DFT results

Task: estimate the DFT (PBEsol) result for InAuSi (I4mm).
Answer: mean density of states in a window of roughly ±0.2 eV centred on E$_{F}$ 0.418 states/eV per atom and average v$_{F}$ 10.37 10⁵ m/s

Q: What does DFT (PBE) give for rock-salt ZrC (Fm-3m)?
A: The mean density of states in a window of roughly ±0.2 eV centred on E$_{F}$ is 0.154 states/eV per atom, the average v$_{F}$ is 5.650 10⁵ m/s, the Voigt–Reuss–Hill shear modulus is 163.3 GPa, the isotropic Young's modulus in the Voigt–Reuss–Hill (VRH) scheme is 393.5 GPa, the second-order elastic constant C$_{11}$ is 462.0 GPa and the second-order elastic constant C$_{12}$ is 102.4 GPa.
In experiments on ZrC (Fm-3m), the shear modulus is 164.5 GPa, the Young's modulus is 400 GPa (B1), the C11 is 472 GPa (single crystal, 298 K, carbon-deficient, ZrC0.89 to ZrC0.94) and the C12 is 100 GPa (roughly, at room temperature, from phonon dispersion curves).

Q: What does EAM (force field) give for Au3Cu2Ag3 (P-4m2) (-1.5% biaxial strain in the (001) plane)?
A: The average volume per atom is 15.6 Å3/atom.

Q: What does PET-OMAD-S (machine-learned potential) give for In2AlGaSb4 (P3m1, #156)?
A: The Voigt–Reuss–Hill shear modulus is 21.76 GPa, the isotropic Young's modulus in the Voigt–Reuss–Hill (VRH) scheme is 56.17 GPa, the second-order elastic constant C$_{11}$ is 73.50 GPa, the second-order elastic constant C$_{12}$ is 32.38 GPa, the second-order elastic constant C$_{13}$ is 25.43 GPa and the second-order elastic constant C$_{33}$ is 89.64 GPa.

Task: estimate the DFT (PBE) result for A15 CoV$_{3}$ (-0.8% equibiaxial strain in (001)).
Answer: theoretical electronic band gap 0.00 eV

Q: What does PBE+D3(BJ) give for In$_{4}$TeSe$_{2}$S (P3m1) (ordered, space group P3m1, 12% unlike pairs)?
A: The average volume per atom is 30.1 Å3/atom.

Task: estimate the BLYP result for Ni2Ge (P63/mmc) (+1% biaxial strain in the (0001) plane).
Answer: mean density of states in a window of roughly ±0.2 eV centred on E$_{F}$ 0.682 states/eV per atom, E$_{strained}$ − E$_{unstrained}$ 2.148 meV/atom and ⟨σ$_{∥}$⟩ (tension positive) 2.781 GPa

Q: What does TPSS give for a 2D sheet of InBiSe$_{3}$ (+3% in-plane biaxial strain) (remark: doubtful)?
A: The CBM depth below vacuum is 4.90 eV.

Task: estimate the rev-vdW-DF2 result for Zr$_{3}$WSeTe$_{7}$ (Pm).
Answer: average volume per atom 28.4 Å3/atom

Q: What does DFT (PBEsol) give for ZnMg$_{6}$S$_{7}$ (R-3m)?
A: The lattice constant a is 3.647 Å, the lattice parameter c is 62.47 Å, the ρ is 3.016 g/cm3, the average nearest-neighbor distance is 2.573 Å, the shortest Zn–X distance (X in the first shell) is 2.534 Å and the longest Zn–X distance (X = first-shell neighbor) is 2.534 Å.

Q: What does MACE-MPA-0 (machine-learned potential) give for Co2Ni3Cu2 (R3m) (-3% biaxial strain in the (0001) plane)?
A: The E$_{strained}$ − E$_{unstrained}$ is 29.40 meV/atom and the ⟨σ$_{∥}$⟩ (tension positive) is -15.21 GPa.

Q: What does DFT (LDA) give for Sc$_{6}$Se$_{2}$Te$_{7}$ (C2/m) (remark: doubtful: it includes the strain energy of another functional's geometry)?
A: The formation energy per atom is -1.28 eV per atom.